formula & symmetry & functional & average volume per atom [A^3/atom] & measured \\
\hline
SrCu2Si & P6_3/mmc & r²SCAN & 19.5 & - \\
YCo3Ga2 & P6/mmm & r²SCAN & 14.8 & volume = 15.18 Å³/atom (diffraction) \\
Sc5Ru6Sn & Cmmm & r²SCAN & 16.3 & - \\
C17H16O4 & P1 & r2SCAN+rVV10 & 8.7 & volume = 9.29 Å³/atom (273 K, diffraction) \\
Y3ScSe6 & R-3 & r2SCAN+rVV10 & 27.6 & - \\
YAu6Si2 & P4/mmm & r²SCAN & 18.1 & - \\
Yb8Cl17 & C2/c & r²SCAN & 24.5 & - \\
Pd2OF2 & P1 & r²SCAN & 13.5 & - \\
γ-NH4Br & P4/nmm & r2SCAN+rVV10 & 10.7 & volume = 11.70 Å³/atom (diffraction) \\
C2H4BrN3 & P2_1/c & r2SCAN+rVV10 & 11.6 & volume = 12.22 Å³/atom (291 K, diffraction) \\
ScAgPo2 & P-3m1 & r2SCAN+rVV10 & 28.2 & - \\
Na3NpGe2Se6 & C2/m & r2SCAN+rVV10 & 24.0 & - \\
Sr2PtCu3Ga4 & P-4m2 & r²SCAN & 19.0 & - \\
K3Pt2O6 & R-3 & r²SCAN & 16.6 & - \\
CaNiSn & C2/m & r²SCAN & 22.2 & - \\
BaEr2Te4 & Pnma & r2SCAN+rVV10 & 34.5 & volume = 34.43 Å³/atom (diffraction) \\